First-principles data

Task: estimate the r²SCAN result for Y2Sc2C3 [C2/m].
Answer: Re ε$_r$ at 633 nm wavelength 6.4 and optical dielectric constant (imaginary part, 633 nm) 11

Q: What does r²SCAN give for ScNiZn$_4$ [Pmma]?
A: The shear modulus μ is 38.4 GPa, the Young's modulus E is 102 GPa, the Poisson coefficient is 0.33, the calculated density is 6.74 g cm⁻³, the incompressibility K is 101 GPa and the A$_U$ is 2.4.

Task: estimate the r²SCAN result for nepheline (KNa$_3$Al$_4$Si$_4$O$_{16}$).
Answer: ΔH$_f$ -2.99 eV atom⁻¹

Q: What does HSE give for AuSb$_2$F$_{12}$ [P$\bar{1}$]?
A: The magnitude of the largest Au magnetic moment within atomic spheres is 0.64 Bohr magnetons.

Q: What does r2SCAN with spin–orbit coupling give for SbTeAt [C2/m]?
A: The valence-band spin splitting is 0.00 meV, the valence-band spin-splitting strength α$_v$ is 0.00 eV Å, the conduction band spin-splitting energy is 0.00 meV and the SOC-induced spin-splitting parameter α (conduction band) is 0.00 eV Å.

Task: estimate the r2SCAN+rVV10 result for Cs2InGaS4 [Fddd].
Answer: electron occupation of the 5p subshell per cesium atom 6.0, cesium 5p band centre (filled states only, valence band top at zero) -7.61 eV, electron occupation of the 5s subshell per indium atom 0.9, indium 5s band centre (filled states only, valence band top at zero) -5.74 eV, electron occupation of the 5p subshell per indium atom 1.6 and electron occupation of the 4s subshell per gallium atom 0.9

Task: estimate the r²SCAN result for Pd$_2$ZnIn$_4$ [R$\bar{3}$m].
Answer: atomic volume 21.4 Å^3/atom

Q: What does r2SCAN+U give for MnCr(PO$_4$)$_2$ [P2$_1$/m]?
A: The elastic constant C$_{46}$ is 18.4 GPa.

Task: estimate the r2SCAN+rVV10 result for BaHgS2 [Pmc21].
Answer: hole effective mass along the a axis 1.6 m0, hole effective mass along c 1.6 m0 and m$_h$* (∥ b) 3.8 m0

Task: estimate the r²SCAN result for SrY$_2$Zn$_3$ [P4/mmm].
Answer: Re ε$_r$ at 633 nm wavelength -2.3 and optical dielectric constant (imaginary part, 633 nm) 15

Q: What does r2SCAN+rVV10 give for triclinic C6H6CoNO3P [P-1, No. 2]?
A: The atomic volume is 9.8 Å^3/atom.
When C6H6CoNO3P (P-1) is measured, the volume is 10.25 Å³/atom (180 K, diffraction).

Q: What does r²SCAN give for Ca$_9$Fe$_2$N$_8$ [C2/m]?
A: The elastic constant C$_{46}$ is 2.5 GPa.

Task: estimate the r2SCAN+rVV10 result for Rb$_2$CdAsH [P2$_1$/m].
Answer: computed E$_g$ 1.70 eV

Q: What does r²SCAN give for Cu$_2$MgO$_4$ [I4$_1$/a]?
A: The mean Cu Bader volume is 8.4 Å³, the mean Mg Bader volume is 5.0 Å³ and the mean O Bader volume is 11.3 Å³.

Task: estimate the HSE result for BaPdO3 [P63/mmc].
Answer: computed direct gap E$_g$^dir 3.46 eV and computed electronic band gap E$_g$ with SOC included 3.14 eV

Task: estimate the r2SCAN+U result for MnCr$_2$VO$_6$ [P1].
Answer: pressure coefficient of the band gap dE_g/dP -14.7 meV/GPa, computed bandgap volume deformation potential α$_V$ 3.02 eV, computed rate of change of the minimum vertical gap with the natural logarithm of volume 3.38 eV, normalized volume derivative of the magnetic moment, (V/M)(dM/dV) 0.20 and incompressibility K 205 GPa